{"formula": "Cu3(SeO3)2F2", "sg": "No. 12", "xc": "r2SCAN+U+rVV10", "formation energy [eV/atom]": -1.05}
{"formula": "AcBiSe", "sg": "I4/mmm", "xc": "r2SCAN+rVV10", "formation energy [eV/atom]": -1.69}
{"formula": "Sc2FeSi2", "sg": "C2/m", "xc": "DFT-r2SCAN", "formation energy [eV/atom]": -0.72}
{"formula": "Ca2(O2)F2", "sg": "No. 164", "xc": "r2SCAN+rVV10", "formation energy [eV/atom]": -3.16}
{"formula": "ordered ZnTe0.2Se0.8", "sg": "No. 82", "xc": "r2SCAN+rVV10", "formation energy [eV/atom]": -0.76}
{"formula": "orthorhombic beryllium silicon nitride", "sg": "No. 33", "xc": "r2SCAN+rVV10", "formation energy [eV/atom]": -1.46}
{"formula": "YVO3", "sg": "No. 62", "xc": "r2SCAN+U", "formation energy [eV/atom]": -3.29}
{"formula": "Hf3Si2", "sg": "No. 127", "xc": "DFT-r2SCAN", "formation energy [eV/atom]": -0.84}
{"formula": "Gd4Te7", "sg": "No. 111", "xc": "DFT-r2SCAN", "formation energy [eV/atom]": -1.49}
{"formula": "chalcopyrite ZnSiP2", "sg": "I-42d", "xc": "DFT-r2SCAN", "formation energy [eV/atom]": -0.40, "measured": "formation enthalpy = -123.9 kJ/mol, or -0.321 eV/atom"}
{"formula": "Li5TiAs3", "sg": "C2/c", "xc": "DFT-HSE06", "formation energy [eV/atom]": -0.82}
{"formula": "Ca2AsF", "sg": "No. 59", "xc": "DFT-r2SCAN", "formation energy [eV/atom]": -2.42}
{"formula": "In3GaSb4", "sg": "I-42m", "xc": "r2SCAN+rVV10", "formation energy [eV/atom]": -0.20}
{"formula": "PrNiO3", "sg": "No. 167", "xc": "DFT-r2SCAN", "formation energy [eV/atom]": -2.43}
{"formula": "magnesium thioaluminate", "sg": "No. 166", "xc": "r2SCAN+rVV10", "formation energy [eV/atom]": -1.38}
{"formula": "MnTi2O5", "sg": "No. 63", "xc": "DFT-HSE06", "formation energy [eV/atom]": -2.91}
{"formula": "anti-Ruddlesden–Popper Ba4As2O", "sg": "I4/mmm", "xc": "DFT-r2SCAN", "formation energy [eV/atom]": -1.77}
{"formula": "RbCuO2", "sg": "Cmcm", "xc": "DFT-r2SCAN", "formation energy [eV/atom]": -1.14}
{"formula": "MnIr4", "sg": "I4/m", "xc": "DFT-r2SCAN", "formation energy [eV/atom]": -0.19}
{"formula": "Nd2Pt2O7", "sg": "No. 227", "xc": "DFT-r2SCAN", "formation energy [eV/atom]": -2.12}
{"formula": "AgCd2F5", "sg": "P3m1", "xc": "DFT-r2SCAN", "formation energy [eV/atom]": -2.08}
{"formula": "YCu", "sg": "No. 63", "xc": "DFT-r2SCAN", "formation energy [eV/atom]": -0.23, "measured": "YCu (Pm-3m): formation enthalpy = -39 kJ/mol, or -0.2 eV/atom"}
{"formula": "MoFe2B4", "sg": "No. 71", "xc": "DFT-r2SCAN", "formation energy [eV/atom]": -0.32}
{"formula": "Ba2SrY2Cu2PtO10", "sg": "C2/m", "xc": "DFT-r2SCAN", "formation energy [eV/atom]": -2.43}
{"formula": "TiRhSb", "sg": "P4/nmm", "xc": "r2SCANh", "formation energy [eV/atom]": -0.76}
{"formula": "Sr3P14", "sg": "P21/c", "xc": "DFT-r2SCAN", "formation energy [eV/atom]": -0.57}
{"formula": "TiNiPt6", "sg": "No. 123", "xc": "DFT-r2SCAN", "formation energy [eV/atom]": -0.53}
{"formula": "orthorhombic ZnGeN2", "sg": "Pna21", "xc": "DFT-r2SCAN", "formation energy [eV/atom]": -0.34}
{"formula": "Ca3BN3", "sg": "P4/mmm", "xc": "r2SCAN+rVV10", "formation energy [eV/atom]": -1.32}
{"formula": "Ca2CuZn2P3", "sg": "No. 194", "xc": "r2SCAN+rVV10", "formation energy [eV/atom]": -0.91}
{"formula": "andalusite-type Al2GeO5", "xc": "DFT-r2SCAN", "formation energy [eV/atom]": -2.74}
{"formula": "Cu4MnSe4", "sg": "No. 121", "xc": "HSEsol", "formation energy [eV/atom]": -0.35}